Within PBE0, CaC2 (I4/mmm) (-3.6% biaxial strain in the (110) plane) is found to have a computed E$_{g}$ (direct) of 4.115 eV.
Within r2SCAN+D3(BJ), C14H8O2 (P21/c) (at 0.5 GPa) is found to have a computed E$_{g}$ (direct) of 2.259 eV.
Within DFT (r2SCAN), Mg3Zn3S2Se4 (P3m1) (at 2 GPa) is found to have a computed E$_{g}$ (direct) of 2.510 eV.
Within rev-vdW-DF2, monoclinic ordered GeS$_{1.5}$Se$_{0.5}$ (Pm) (remark: doubtful: the gap is so narrow that the bands may be crossed or inverted) is found to have a computed E$_{g}$ (direct) of 0.189 eV.
Within B3PW91, rhombohedral ordered InTe$_{0.5}$Se$_{0.25}$S$_{0.25}$ (R3m) is found to have a computed E$_{g}$ (direct) of 1.218 eV.
Within B1WC, triclinic PdPtSe$_{2}$O$_{6}$ (P$\bar{1}$) (-1% [001] uniaxial strain) is found to have a computed E$_{g}$ (direct) of 2.717 eV.
Within hybrid DFT (HSE06), hexagonal SrHOBr (P6$_{3}$mc) is found to have a computed E$_{g}$ (direct) of 5.727 eV and a directional harmonic mean hole mass ⟨1/m$_{h}$*⟩⁻¹ of 1.341 m₀.
tetragonal ordered Ga$_{2}$SiTe$_{0.5}$Se$_{0.5}$ (I$\bar{4}$) was studied in LMBJ, where its computed E$_{g}$ (direct) equals 1.469 eV.
Within r2SCANh, cubic ordered Cd$_{0.25}$Hg$_{0.75}$S (P$\bar{4}$3m) (-3% isotropic strain within the (110) plane) is found to have a computed E$_{g}$ (direct) of 0.700 eV.
monoclinic GaAl$_{5}$P$_{4}$As$_{2}$ (Cm) (+1% isotropic strain within the (001) plane) was studied in DFT-LDA, where its computed E$_{g}$ (direct) equals 1.452 eV.
tetragonal Ba$_{2}$BiNbO$_{6}$ (I4/m) (keeping the Ba$_{2}$TlNbO$_{6}$ lattice) was studied in hybrid DFT (HSE06), where its computed E$_{g}$ (direct) equals 3.099 eV. As measured, Ba2BiNbO6 (double perovskite, R-3) has a smallest direct gap of 3.24 eV (film, UV-vis transmission and reflection).
Within DFT (PBEsol), SrLa2SnO6 (R-3) is found to have a computed E$_{g}$ (direct) of 4.214 eV.
Within MGGAC, orthorhombic GeSSe (Ima2) (keeping the SiSSe lattice) is found to have a computed E$_{g}$ (direct) of 2.319 eV.
Within GW (G0W0 from PBE), rock-salt NaCl (Fm-3m) (+2.25% biaxial strain in the (110) plane) is found to have a computed E$_{g}$ (direct) of 7.839 eV. In experiments on unstrained NaCl (Fm-3m), the band gap is 9.0 eV.
Within hybrid DFT (HSE06), monoclinic Ag$_{2}$ZnSiSSe$_{3}$ (Cm) (+1.2% isotropic strain within the (001) plane) is found to have a computed E$_{g}$ (direct) of 1.888 eV.
Within hybrid DFT (HSE06), TiSnPtS6 (P-31c) is found to have a computed E$_{g}$ (direct) of 1.720 eV.
C4H3N3 (Pc) (at 1.5 GPa) was studied in RS-DDH, where its computed E$_{g}$ (direct) equals 6.927 eV.
Within PBEsol+D3(BJ), cubic K$_{2}$LiGaF$_{6}$ (Fm$\bar{3}$m) is found to have a computed E$_{g}$ (direct) of 6.311 eV.
tetragonal ordered Sr$_{0.5}$Ca$_{0.5}$ZrO$_{3}$ (P4/mmm) was studied in evGW0@r2SCAN, where its computed E$_{g}$ (direct) equals 5.503 eV and its median photon energy hν for optical transitions equals 10.40 eV.
Within hybrid DFT (HSE06), Ag2Bi2ZrO4Se2 (I4/mmm) (+1.5% biaxial strain in the (001) plane, other dimensions held) is found to have a computed E$_{g}$ (direct) of 1.677 eV and a median photon energy hν for optical transitions of 4.909 eV.
rhombohedral In$_{4}$Al$_{3}$Sb$_{7}$ (R3m) was studied in DFT (PBEsol), where its computed E$_{g}$ (direct) equals 0.148 eV.
ZnTa2O6 (P42/mnm) (+1% biaxial strain in the (100) plane) was studied in DFT (PBEsol), where its computed E$_{g}$ (direct) equals 2.751 eV. Experiment gives unstrained ZnTa2O6 (Pbcn) a band gap of 4.36 eV.
Within HISS, GeSe2 (I-42d) (-1.5% biaxial strain in the (110) plane, other dimensions held) is found to have a computed E$_{g}$ (direct) of 3.223 eV. In the lab, unstrained GeSe2 (P21/c) shows a band gap of 2.5 eV (crystalline).
Within vdW-DF, rhombohedral YAl$_{3}$O$_{6}$ (R$\bar{3}$) is found to have a computed E$_{g}$ (direct) of 5.369 eV.